DFT results

r²SCAN+rVV10 gives tetragonal BaScTe₂F (space group No. 123) a mean atomic volume of 28.0 Å3/atom.

r²SCAN+rVV10 gives C14H9ClN4O5S (space group P-1) a mean atomic volume of 10.7 Å3/atom.

r²SCAN+rVV10 gives monoclinic Na₄YbSi₂Te₆ (space group No. 5) a mean atomic volume of 29.8 Å3/atom.

DFT-r2SCAN gives tetragonal LiSr₂BiO (space group No. 123) a mean atomic volume of 24.0 Å3/atom.

DFT-r2SCAN predicts that WNiRhPt (space group I-4m2) has a mean atomic volume of 13.7 Å3/atom.

DFT-r2SCAN predicts that monoclinic KSF₅ (space group No. 9) has a mean atomic volume of 15.4 Å3/atom.

DFT-r2SCAN predicts that monoclinic Rb₂LiHg₃F₁₂ (space group No. 5) has a mean atomic volume of 18.6 Å3/atom.

DFT-r2SCAN predicts that rhombohedral U₄C₂N (space group No. 166) has a mean atomic volume of 15.7 Å3/atom.

DFT-r2SCAN predicts that tetragonal MoRh₈ (space group No. 139) has a mean atomic volume of 13.9 Å3/atom.

DFT-r2SCAN predicts that tetragonal Cr₂Pt₉Zn (space group No. 123) has a mean atomic volume of 14.8 Å3/atom.

DFT-r2SCAN predicts that tetragonal La₂NiPt₃Sb₄ (space group No. 115) has a mean atomic volume of 22.5 Å3/atom.

DFT-r2SCAN predicts that tetragonal LaRhZnSi₂ (space group No. 119) has a mean atomic volume of 17.8 Å3/atom.

r²SCAN+U+rVV10 gives Sr2CrO3Br (space group P4/nmm) a mean atomic volume of 16.4 Å3/atom.

DFT-r2SCAN gives monoclinic Na₅PoO₆ (space group No. 12) a mean atomic volume of 12.9 Å3/atom.

DFT-r2SCAN predicts that orthorhombic La₃NiPt₂ (space group No. 62) has a mean atomic volume of 25.0 Å3/atom.

r²SCAN+U predicts that orthorhombic Cu₂FeO₄ (space group No. 74) has a mean atomic volume of 10.2 Å3/atom.

DFT-r2SCAN predicts that tetragonal Zr₂MnRh (space group No. 123) has a mean atomic volume of 17.9 Å3/atom.

In the lab, K2In2As3 (P21/c) shows a volume of 28.87 Å³/atom (diffraction). r²SCAN+rVV10 gives monoclinic K₂In₂As₃ (space group No. 14) a mean atomic volume of 28.9 Å3/atom.

DFT-r2SCAN predicts that SrY4Zn5 (space group P4/mmm) has a mean atomic volume of 23.7 Å3/atom.

DFT-r2SCAN gives orthorhombic LaGdHf₂O₇ (space group No. 74) a mean atomic volume of 13.8 Å3/atom.

DFT-r2SCAN predicts that Sr2Ag5Sn3 (space group Ibam) has a mean atomic volume of 24.9 Å3/atom.

DFT-r2SCAN predicts that La8Al2Ge (space group C2/m) has a mean atomic volume of 31.2 Å3/atom.

r²SCAN+U+rVV10 predicts that rhombohedral Mn₃VBr₈ (space group No. 166) has a mean atomic volume of 26.6 Å3/atom.

DFT-r2SCAN predicts that tetragonal LaRhAgGa₂ (space group No. 129) has a mean atomic volume of 20.0 Å3/atom.